First-principles data

Compound & Space group & System & Theory & Remark & Result & expt. \\
\hline
ordered WSe$_{1.25}$Te$_{0.75}$ & Cm & v$_{\mathrm{W}}$ (q = 0) center (site 4 of 4), 24-site supercell & rVV10 & - & calculated gap between filled and empty levels 0.000 eV & - \\
In2SeS & Pm & sheet, 2 layers & PBE+D3(BJ) & - & ionization potential 5.84 eV & - \\
NaCl-type CeAs & - & v$_{\mathrm{Ce}}$ (q = 0) center, 32-site supercell & r2SCAN & - & density of states within about 0.4 eV of the Fermi level 0.904 states/eV per atom; spin polarisation near the Fermi level 82.02 %; largest spin moment on one atom 0.760 μB & - \\
Ga$_{5}$ScN$_{6}$ & R3 & O$_{\mathrm{N}}$ center (site 3 of 4), 1 out of 12 & r2SCAN & - & lattice constant a 5.657 Å; lattice constant c 15.66 Å; mean distance from the doped site to its 4 nearest neighbours 2.038 Å; change in volume per atom 1.804 % & - \\
NiO & - & (001) slab, film thickness ~8 Å & PBE & not the ground state & net magnetic moment 0.89 μB per atom & - \\
Sr4Bi2O & I4/mmm & (100) surface, 10.1 Å film & PBE & - & ionization potential 2.76 eV & - \\
AcN & P6$_{3}$mc & (10$\bar{1}$0) surface plane, 11.0 Å thick layer & PBEsol & - & electron affinity 1.96 eV & - \\
MnZn & Pm$\bar{3}$m & (110) surface plane, 12.5 Å thick layer & PBEsol & - & mean distance to the nearest neighbour 2.548 Å; distance between the film's outermost nuclei 10.74 Å; shortest distance between two atoms 2.538 Å & - \\
TaNbAsP & Imm2 & - & PBE & - & formation energy -0.81 eV per atom & - \\
ThCl$_{4}$ & I4$_{1}$/amd & (110) surface plane, 17.9 Å thick layer & CHGNet 0.3.0 (machine-learned potential) & - & surface energy 0.15 J/m² & - \\
Mg3Sb2 & Pn-3m & - & PBEsol & - & volume 28.9 Å³ per atom & Mg3Sb2 (P-3m1): volume 26.18 Å³/atom (diffraction) \\
ZnSiAs2 & R3m & Ga substituting for Zn, 7.69% Ga & LDA & - & density of states within about 0.4 eV of the Fermi level 0.163 states/eV per atom & - \\
ordered Al$_{0.5}$Ga$_{0.5}$As & P$\bar{4}$m2 & (100) surface plane, 6.1 Å thick layer & HSE06@PBE & - & calculated band gap 0.92 eV & - \\
BiSb3Te6 & Cm & sheet, 2 layers & PBE+D3(BJ) & - & mean electron effective mass 0.09 electron masses & - \\
ZrSnS$_{2}$Se$_{2}$ & P2/m & - & PBEsol & doubtful & density of states within about 0.2 eV of the Fermi level 0.179 states/eV per atom & - \\
Rh$_{2}$Cu$_{3}$Al$_{5}$ & Cm & - & MACE-MPA-0 (machine-learned potential) & - & bulk modulus 130 GPa & - \\
HfZr$_{2}$N$_{3}$ & P$\bar{3}$m1 & Na$_{\mathrm{Hf}}$ center, Na doping level: 25% & PBE & - & density of states within about 0.4 eV of the Fermi level 0.292 states/eV per atom & - \\
ZrHf$_{5}$N$_{6}$ & C2/m & - & PBEsol & - & formation energy -2.17 eV per atom & - \\
InGaAlN3 & P3m1 & neutral Al vacancy (site 2 of 2), 36-atom cell & PBE & - & mean outward shift of the defect site's first shell of neighbours 0.423 Å; largest shift of a host atom 0.478 Å & - \\
Ti4CN3 & Pm-3m & - & r2SCAN+rVV10 & - & density of states within about 0.4 eV of the Fermi level 0.349 states/eV per atom; shear modulus (Hill average) 222.2 GPa; Young's modulus (Hill average) 532.8 GPa; energy of mixing from TiN and TiC in the Fm-3m structure -29.17 meV/atom; Poisson's ratio (Hill average) 0.199; longitudinal speed of sound in a polycrystal 10.54 km/s & - \\
Pt2Ni3 & - & (100) film, about 8 Å thick ({211} on the underlying cubic axes) & PBEsol & - & density of states within about 0.2 eV of the Fermi level 1.700 states/eV per atom; spin polarisation near the Fermi level -69.72 %; largest spin moment on one atom 0.881 μB & - \\
ordered W$_{0.5}$Mo$_{0.5}$Te$_{2}$ & Pmmn & 2D sheet, 2L & HSE06@PBE & - & calculated band gap 1.41 eV & - \\
Zr$_{2}$TaC$_{2}$N & I4/mmm & - & AM05 & - & density of states within about 0.4 eV of the Fermi level 0.292 states/eV per atom & - \\
Al$_{3}$GaP$_{3}$As & Cm & - & SevenNet-0 (machine-learned potential) & - & volume 21.5 Å³ per atom & - \\